When ordered Ba0.5Sr0.5HfO3 [P4/mmm] (at p = 12 GPa) is calculated with HSE06@PBE, the calculated minimum direct band gap is 5.732 eV.
When TiV2NbO8 [C2/m] is calculated with vdW-DF-C09, the near-Fermi-level density of states (DOS, window half-width ≈ 0.4 eV) is 0.502 states/eV per atom, the spin polarization near the Fermi level is 87.21 % and the largest single-site spin moment (m_max) is 1.252 Bohr magnetons.
When ordered GaTe0.25Se0.5S0.25 [P3m1] (+3% biaxial (0001) strain at constant perpendicular cell length) is calculated with HSE06 hybrid DFT, the calculated minimum direct band gap is 0.957 eV.
Experimentally, unstrained Cu2O (cubic, Pn-3m) has a band gap of 2.17 eV (298 K). We ran HSE06+D3(BJ) on cuprite (Cu2O) (+3% strain applied along the [111] axis) and found that its calculated minimum direct band gap is 2.040 eV.
When half-Heusler BiCuMg (+2.25% (110) biaxial strain) is calculated with PET-OMAD-S (machine-learned potential), the volume is 21.8 Å³ per atom.
We ran rSCAN on AlZr2Mn [Fm-3m] and found that its near-Fermi-level density of states (DOS, window half-width ≈ 0.2 eV) is 0.792 states/eV per atom, its average electron speed at the Fermi level is 2.156 10⁵ m/s, its spin polarization near the Fermi level is -18.38 % and its largest single-site spin moment (m_max) is 3.842 Bohr magnetons.
When ScTaPd2Si2 [R3m] is calculated with DFT (PBE), the density is 7.604 g cm⁻³, the mean nearest-neighbor separation is 2.560 angstrom, the cell length a is 4.234 angstrom, the c-axis lattice parameter is 20.89 angstrom and the avg. 1NN shell distance (Si site) is 2.773 angstrom.
We ran MACE-MPA-0 (machine-learned potential) on Hf3ZrNb2N6 [P-3m1] and found that its GH is 116.7 GPa, its E_VRH is 306.9 GPa, its C11 is 426.3 GPa, its C12 is 189.8 GPa, its C13 is 216.9 GPa and its C33 is 387.3 GPa.
We ran DFT (PBE) on ordered In0.2Ga0.2Al0.6N [R3m] (+2% (0001) biaxial strain) and found that its hole effective mass (harmonic mean over directions) is 0.675 m_0, its energy difference ΔE with respect to the unstrained lattice is 10.83 meV/atom and its average in-plane normal stress (+ tensile, − compressive) is 7.193 GPa.
We ran DFT (PBEsol) on GaAlPAs [P3m1] (+1% biaxial strain in the (0001) plane) and found that its cell length a is 3.964 angstrom, its c-axis lattice parameter is 12.85 angstrom, its density is 3.849 g cm⁻³, its mean nearest-neighbor separation is 2.404 angstrom, its shortest bond length from Ga to its first coordination sphere is 2.371 angstrom and its longest Ga bond length in the first coordination shell is 2.455 angstrom.
When a two-dimensional crystal of HfSeTe is calculated with DFT (PBE), the mean nearest-neighbor separation is 2.771 angstrom, the vertical height h between the lowest and highest atoms is 3.519 angstrom, the cell length a is 3.787 angstrom and the mean bond length between the Hf site and its 6 nearest neighbours is 2.810 angstrom.
We ran PBEsol+SOC on CSi3 [R-3m] and found that its near-Fermi-level density of states (DOS, window half-width ≈ 0.2 eV) is 0.401 states/eV per atom and its average electron speed at the Fermi level is 6.932 10⁵ m/s.
We ran r2SCAN meta-GGA on ordered CoGe0.5Si0.5 [P2_1] (-0.75% strain applied along the [100] axis) and found that its energy difference ΔE with respect to the unstrained lattice is 0.539 meV/atom and its uniaxial normal stress (compression negative) is -2.013 GPa.
Experiment gives unstrained SiC (P63mc) a volume of 10.34 Å³/atom (diffraction). We ran MACE-MPA-0+D3(BJ) (machine-learned potential) on 2H-SiC [P6_3mc] (-1% strain applied along the [0001] axis) and found that its volume is 10.3 Å³ per atom.
Experimentally, unstrained LaAlO3 (Pm-3m) has a volume of 11.11 Å³/atom (diffraction). We ran r²SCAN+D4 on cubic LaAlO3 [Pm-3m] (-0.8% biaxial strain in the (001) plane) and found that its volume is 10.6 Å³ per atom.
We ran rigid-ion Morse (force field) on Zr2TiGeO8 [Cm] (+1% biaxial strain in the (100) plane) and found that its energy difference ΔE with respect to the unstrained lattice is 2.296 meV/atom and its average in-plane normal stress (+ tensile, − compressive) is 2.716 GPa.